How well do first-principles methods describe CaZn2N2 (P-3m1)?

Band gap
- measured: 1.92 eV (trigonal, isostructural to CaMg2N2, ceramic, 300 K, photoluminescence)
- measured: 1.98 eV (trigonal, isostructural to CaMg2N2, ceramic, 10 K, photoluminescence)
- measured: 1.8 eV (trigonal P-3m1, powder, 300 K, diffuse reflectance)
- measured: 1.9 eV (crystalline CaZn2N2, powder, 300 K, optical absorption)
- calculated, G0W0 from r²SCAN, plus r²SCAN's shift by spin-orbit coupling, on the r²SCAN structure: 1.92 eV
- calculated, HSE: 1.89 eV
- calculated, GGA-PBE: 0.64 eV
- calculated, G0W0 with spin-orbit coupling: 1.91 eV
- calculated, GW (G0W0 from PBE): 1.02 eV
- calculated, DFT-LDA: 1.00 eV
- calculated, GGA-PBEsol: 0.78 eV
- calculated, GLLB-SC, on the r²SCAN structure: 1.71 eV
- calculated, r²SCAN+D3: 1.20 eV
- calculated, mBJ, on the r²SCAN structure: 1.85 eV
- calculated, r²SCAN: 1.13 eV
- calculated, optB88-vdW: 0.76 eV
- calculated, an optimally tuned hybrid with spin-orbit coupling: 1.82 eV
- calculated, r²SCAN-L: 0.89 eV

Lattice constant a
- measured: 3.464 Å (powder X-ray diffraction)
- calculated, MS2: 3.436 Å
- calculated, RPBE: 3.509 Å
- calculated, GGA-PBE: 3.473 Å
- calculated, DFT-LDA: 3.383 Å
- calculated, vdW-DF3-opt2: 3.441 Å
- calculated, r²SCAN: 3.443 Å
- calculated, B3LYP: 3.481 Å
- calculated, GGA-PBEsol: 3.423 Å
- calculated, PBE0: 3.447 Å
- calculated, BEEF-vdW: 3.491 Å
- calculated, HSE: 3.448 Å
- calculated, revPBE+D3: 3.426 Å
- calculated, r²SCANh: 3.438 Å
- calculated, HSE06+D3: 3.407 Å

Lattice constant c
- measured: 6.01 Å (powder X-ray diffraction)
- calculated, DFT-LDA: 5.868 Å
- calculated, GGA-PBE: 6.043 Å
- calculated, PBE0: 5.981 Å
- calculated, r²SCAN+rVV10: 5.954 Å
- calculated, r²SCAN-L: 5.984 Å
- calculated, vdW-DF3-opt2: 5.972 Å
- calculated, B3LYP: 6.07 Å
- calculated, GGA-PBEsol: 5.942 Å
- calculated, revPBE+D3: 5.938 Å
- calculated, revTPSS: 5.959 Å
- calculated, SCAN: 5.958 Å
- calculated, MS2: 5.958 Å
- calculated, r²SCAN: 5.977 Å
- calculated, HSE: 5.981 Å